compound; space group; system; method; volume [A^3/atom]; measured
ZrSiO4; Cmmm; -; vdW-DF-cx; 10.4; ZrSiO4 (I41/amd): volume = 10.97 Å³/atom (diffraction)
SbB5P6; Cm; -; GFN1-xTB (tight binding); 14.1; -
tetragonal Zn2CdHgSe4; P-42m; -; PBE; 26.7; -
monoclinic Ni5Ge3; C2/c; -; PBE; 12.7; -
tetragonal Sr2MnO3Cl; P4/nmm; nonmagnetic calculation; LDA; 14.2; Sr2MnO3Cl (P4/nmm): volume = 15.54 Å³/atom (diffraction)
3R-GaSe; -; (0001) plane strained biaxially by -1%; LDA; 23.1; unstrained GaSe (P63/mmc): volume = 24.24 Å³/atom (diffraction)
monoclinic Pb6SSe2Te3; C2/m; -; PET-OMat-S (machine-learned potential); 32.1; -
full-Heusler VFe2Al; -; -; PBE; 11.6; -
monoclinic HfW2TiSi4; Pm; (001) plane strained biaxially by -1%; SevenNet-0 (machine-learned potential); 15.0; -
hexagonal LaCu3Pt2; P6/mmm; under uniaxial strain of +0.8% in the [1-100] direction; PBEsol; 16.5; -
tetragonal MnCo4Ni3; P-4m2; (100) plane strained biaxially by +1.5%; MEAM (force field); 11.3; -
In4GaAlN6; Cm; -1.2% uniaxial strain along [100]; r²SCAN; 13.8; -
monoclinic VMn2P12; C2/c; -; PBE; 14.5; -
cubic Zn3P2; Ia-3; pressurized to 20 GPa; r²SCAN; 15.3; Zn3P2 (P42/nmc) at ambient pressure: volume = 18.59 Å³/atom (diffraction)
monoclinic GePb4C; Cm; -; PET-MAD-S 1.6 (machine-learned potential); 29.1; -
hcp Rh; -; pressurized to 6 GPa; GFN1-xTB (tight binding); 14.0; Rh (Fm-3m) at ambient pressure: volume = 13.75 Å³/atom (diffraction)
In4PAs3; P3m1; -; PET-OMat-S (machine-learned potential); 28.9; -
orthorhombic FeB4; -; pressurized to 7.5 GPa; PET-OMAD-S (machine-learned potential); 6.8; FeB4 (Pnnm) at ambient pressure: volume = 7.28 Å³/atom (diffraction)
PdHgPb4; I422; -2% uniaxial strain along [001]; AM05; 25.5; -
monoclinic GeSi2O6; C2; -; PBEsol; 13.1; -
triclinic GdCuW2O8; P-1; -; PBE+U; 13.2; volume = 12.63 Å³/atom (diffraction)
tetragonal Ge3Si; P-4m2; -; r²SCAN; 22.0; -
rhombohedral AuVO2; R-3m; under uniaxial strain of +1.5% in the [0001] direction; PBE+D3(BJ); 13.5; -
rhombohedral SrSnSe2Te; R3m; -; rVV10; 31.0; -
Mg2Zn5O7; Cm; +2.4% biaxial strain in the (001) plane; rigid-ion Morse (force field); 12.1; -
orthorhombic InGa3As2Sb2; Amm2; -; r²SCAN; 27.3; -
trigonal Mg2SSe; P3m1; pressurized to 2 GPa; PET-OMat-S (machine-learned potential); 24.0; -
rhombohedral ScAlN2; R-3m; (10-10) plane strained biaxially by +1%; MACE-MPA-0 (machine-learned potential); 10.1; -
monoclinic La4AgAlSn2; C2/m; -; revPBE; 29.4; -
tetragonal NaSr2SiI; P4mm; -; PBEsol; 42.0; -
Ti2PdAu; Pmm2; -; PBEsol; 15.6; -
tetragonal MoGeHf; I4mm; -; PBE; 17.5; -